Simulation summary

| Formula | Space group | Case | Theory | Remark | Highest Γ-point phonon frequency [cm^-1] | measured |
|---|---|---|---|---|---|---|
| Sc₂RhLi | Fm3̄m | - | r²SCAN | without LO-TO splitting | 400 | - |
| BiZn₂CaSb | Pmmm | - | PET-OMAD-S (machine-learned potential) | without LO-TO splitting | 262 | - |
| AuTi₃La₂Si₄ | P4̄m2 | - | SevenNet-0 (machine-learned potential) | without LO-TO splitting | 354 | - |
| Ta3Mo3N4 | P4mm | -0.5% uniaxial strain along [110] | GGA-PBE | without LO-TO splitting | 586 | - |
| BiAsS₄ | I4₁/a | - | SevenNet-l3i5 (machine-learned potential) | without LO-TO splitting | 336 | - |
| ZrSiC₂ | P6₃mc | ε_[0001] = -2.25%, uniaxial | r²SCAN+D3(BJ) | without LO-TO splitting | 859 | - |
| zinc-blende HgSe | - | at a pressure of 0.5 GPa | PET-MAD-S 1.6 (machine-learned potential) | without LO-TO splitting | 115 | HgSe (F-43m) at ambient pressure: highest zone-centre phonon = 132 cm⁻¹ (far-infrared reflectivity) |
| hcp Y | P6₃/mmc | ε_[112̄0] = -1.5%, uniaxial | r²SCAN | without LO-TO splitting | 158 | - |
| GaAlN₂ | R3m | - | GGA-PBE | without LO-TO splitting | 691 | - |
| AlGa₃TlAs₅ | R3m | - | GFN1-xTB (tight binding) | without LO-TO splitting | 323 | - |
| SnSiGe2 | P3m1 | +2.4% uniaxial strain along [11-20], other dimensions held | PET-MAD-S 1.6+D3(BJ) (machine-learned potential) | without LO-TO splitting | 380 | - |
| ZnMgO₂ | P3m1 | ε_[112̄0] = -3%, uniaxial | GGA-PBEsol | without LO-TO splitting | 552 | - |
| AlInO₃ | C2/m | - | SevenNet-0+D3(BJ) (machine-learned potential) | without LO-TO splitting | 760 | - |
| Ni₁₀ZrCa | P6/mmm | - | PET-OMat-S (machine-learned potential) | without LO-TO splitting | 367 | - |
| Pb₂SSe | - | two-dimensional crystal, uniaxially strained in-plane by -1%, normal to a shortest lattice vector | PET-OMat-S (machine-learned potential) | without LO-TO splitting | 236 | - |
| CdSiMoO₆ | P312 | - | GGA-PBEsol | without LO-TO splitting | 782 | - |